DFT results

r2SCAN+rVV10 run on Nb2PdSe6 in C2/m finished: E_form = -0.8 eV atom⁻¹
r2SCAN meta-GGA run on SrCu3Si2 in C2/m finished: E_form = -0.3 eV atom⁻¹
HSE06+D3 run on BaZnPF in P4/nmm finished: E_form = -2.1 eV atom⁻¹
DFT (PBEsol) run on Zn3Bi4Sb2 in P-1 finished: E_form = 0.1 eV atom⁻¹
r2SCAN+D4 run on SbS in Pbcn finished: E_form = -0.2 eV atom⁻¹
r2SCAN+rVV10 run on AgMg2InS4 in Cmmm finished: E_form = -1.1 eV atom⁻¹
r2SCAN+rVV10 run on SnHPO3 in Cc finished: E_form = -1.7 eV atom⁻¹
r2SCAN meta-GGA run on LiYSi in P-62m finished: E_form = -0.7 eV atom⁻¹
r2SCAN+rVV10 run on AgCuZnSnTe4 in I-4 finished: E_form = -0.2 eV atom⁻¹
r2SCAN meta-GGA run on Ni24Cu12C in R-3, spin polarization neglected finished: E_form = 0.1 eV atom⁻¹
rev-vdW-DF2 run on SnSb2Te4 in R-3m finished: E_form = -0.2 eV atom⁻¹; vs observed: formation enthalpy = -143.6 kJ/mol (powder, 298 K, EMF of concentration cells)
r2SCAN meta-GGA run on Pd5In3 in Pbam finished: E_form = -0.6 eV atom⁻¹